DFT results

At the DFT-PBE level, a slab model of the (010) surface of ordered Mg0.25Zn0.75O (t_film ≈ 8 Å, surface ∥ parent {110}_tet, Cu replacing the outermost Zn) shows a mean nearest-neighbor separation of 1.887 Å, a height difference Δz between the highest and lowest atoms of 6.966 Å and a nearest-neighbour separation between a substitutional atom and the host film of 1.864 Å.
According to MS2, Ru2Co5Ge2Si2 (P3m1) has a magnetic moment per atom of 0.4 μB per atom.
According to DFT-PBEsol, the (11-20) surface plane of ordered HgS0.2Se0.4Te0.4 (R3m) (t_film = 4.4 Å) has an electron affinity χ of 4.0 eV.
According to PET-OMat-S (machine-learned potential), the (110) surface plane of ordered W0.5Mo0.5Si2 (P4/mmm) (t_film = 4.5 Å) has a surface formation energy of 2.0 J/m2.
At the HSE06@PBE level, a 2D form of rhombohedral MoS2 (1 monolayer) (remark: doubtful: the step to a band edge, which was taken from another method's bands, may not hold here) shows an ionization potential (IP) of 6.1 eV. Experimentally, MoS2 (2H monolayer, P63/mmc) has an ionisation energy of 6.02 eV (monolayer, UPS).
At the DFT-PBEsol level, the (10-10) surface of NiZnSn2 (P-3m1) (7.2 Å film) shows a surface formation energy of 1.0 J/m2.
According to DFT-PBEsol, the (110) surface plane of Heusler Co2MnGa (Fm-3m) (t_film = 4.0 Å) has a mean nearest-neighbor separation of 2.376 Å, a distance between the top and bottom atomic planes of the slab of 2.424 Å and a separation of the closest pair of atoms of 2.353 Å.
According to DFT-PBEsol, wurtzite ZnSe has a cell parameter a of 3.976 Å, a lattice parameter c of 6.533 Å, a calculated density of 5.359 g/cc, a mean nearest-neighbor separation of 2.439 Å and a separation of the closest pair of atoms of 2.439 Å. Experiment gives ZnSe (P63mc) a = 4.01, c = 6.54 Å (wurtzite) and a density of 5.26 g/cm³ (wurtzite, 300 K).
At the DFT-PBE level, the (11-20) surface of AuAg (P-6m2) (5.8 Å film) shows a density of states within about 0.2 eV of the Fermi energy of 0.368 states/eV per atom.
According to DFT (LDA), the (001) surface of MnP-type ZrTe (Pnma) (3.5 Å film) (remark: doubtful: it includes the strain energy of another functional's geometry) has a surface formation energy of 1.4 J/m2.
According to DFT-PBEsol, AgCu2Al3 (P2/m) has a density of states within about 0.2 eV of the Fermi energy of 0.315 states/eV per atom.
According to DFT-HSE06, Mg2Zn3CdO6 (Cm) (remark: doubtful: it includes the strain energy of another functional's geometry) has a ΔH_mix relative to MgZn2O3 (P3m1) and MgCd2O3 (P3m1) of 13.64 meV atom⁻¹.
According to DFT-PBE, the (001) surface plane of γ-TiCu (P4/nmm) (t_film = 5.9 Å) has a mean nearest-neighbor separation of 2.594 Å, a distance between the top and bottom atomic planes of the slab of 4.130 Å and a separation of the closest pair of atoms of 2.562 Å.
According to DFT (LDA), In substituting for Cd in Pt2CdZn (P4/mmm) (1 in 8) has a density of states within about 0.4 eV of the Fermi energy of 0.226 states/eV per atom.
According to DFT-PBEsol, the (11-20) surface of Al2PAs (R3m) (5.9 Å film) has an ionization potential (IP) of 5.5 eV.
According to DFT (LDA), the (100) surface plane of Cd3F2Br4 (I4/mmm) (t_film = 15.8 Å) has a calculated Eg^dir of 1.812 eV.